We ran r2SCAN on LaSeO3H (P2_1/m, no. 11) (remark: doubtful) and found that its hole effective mass (harmonic mean over directions) is 0.761 m₀.
We ran PET-OMat-S (machine-learned potential) on HfZr5N6 (P4/mmm, no. 123) and found that its arithmetic mean of the Voigt and Reuss shear moduli is 128.9 GPa, its polycrystalline Young's modulus (Hill) is 327.8 GPa, its elastic tensor component C11 is 404.6 GPa, its elastic tensor component C12 is 199.3 GPa, its elastic tensor component C13 is 116.9 GPa and its elastic tensor component C33 is 473.8 GPa.
We ran LDA on orthorhombic CsPbBr3 (Pnma) (-1.2% uniaxial strain along [100]) and found that its cell volume per atom is 34.1 Å³/atom. When unstrained CsPbBr3 (Pnma) is measured, the volume is 39.66 Å³/atom (293 K, diffraction).
When Fr2RbBiF6 (Fm-3m) is calculated with PET-MAD-S 1.6 (machine-learned potential), the ΔE_f is -2.85 eV atom⁻¹.
When Cu2HgIn2Se3S2 (Cm, no. 8) is calculated with r2SCAN, the cell volume per atom is 24.0 Å³/atom.
We ran r2SCAN+SOC on Nb6C2ON3 (Cm, no. 8) ((001) biaxial strain, ε = -2.4%) and found that its cell volume per atom is 11.4 Å³/atom.
We ran r2SCAN on Co3NiTe8 (R-3, no. 148) and found that its crystallographic density D_x is 8.286 g cm⁻³, its mean NN distance is 2.590 angstrom, its unit-cell edge length a is 8.949 angstrom, its c-axis length is 10.89 angstrom, its mean interatomic distance between nickel and its 6 nearest neighbouring atoms is 2.642 angstrom and its mean interatomic distance between cobalt and its 6 nearest neighbouring atoms is 2.589 angstrom.
We ran r2SCAN on Nb2Ni4Al3Ge3 (I4/mmm, no. 139) (under 20 GPa) and found that its calculated band gap is 0.00 eV.
We ran HSE06 on BeCd3Se2Te2 (C2) and found that its calculated band gap is 1.97 eV.
We ran r2SCAN+D3(BJ) on BiIn2SbTe6 (Pm, no. 6) and found that its lowest optical phonon frequency at Γ (imaginary shown as negative) is 33.30 cm-1.
When AgYTe2 (R3m, no. 160) is calculated with vdW-DF2, the ΔE_f is -0.80 eV atom⁻¹.
When TiZr2Se3S3 (P1, no. 1) (at the lattice parameters of HfZr2Se3S3) is calculated with rVV10 (remark: without LO-TO splitting), the top zone-centre optical mode is 293 cm-1.
We ran GFN1-xTB (tight binding) on titanium nitride (+2.4% biaxial strain parallel to (111), zero out-of-plane strain) and found that its elastic strain energy is 18.43 meV atom⁻¹ and its avg. in-plane stress (+ = tension) is 11.54 GPa.
We ran PBEsol on ordered Mg0.4Zn0.6O (I-4m2, no. 119) (under 6 GPa) and found that its cell volume per atom is 11.4 Å³/atom.
We ran BLYP on RbNaZnO2 (I4mm, no. 107) and found that its ΔE_f is -1.38 eV atom⁻¹.
When CaAg2Ga (R-3m, no. 166) is calculated with PBEsol, the elastic tensor component C13 is 28.91 GPa, the elastic tensor component C33 is 31.31 GPa, the elastic tensor component C44 is 21.93 GPa, the directionally averaged bare plasma frequency is 6.279 eV, the basal-plane Drude plasma energy ħω_p is 6.582 eV and the c-axis Drude plasma frequency is 5.625 eV.